First-principles data

According to PBEsol, tetragonal lead titanium oxide (space group P4mm, no. 99) (remark: doubtful; without LO-TO splitting) has a maximum zone-center phonon frequency (no LO-TO splitting) of 653 cm^-1. In experiments on it, the highest zone-centre phonon is 626.8 cm⁻¹ (tetragonal perovskite, ceramic, 300 K, unpolarised Raman).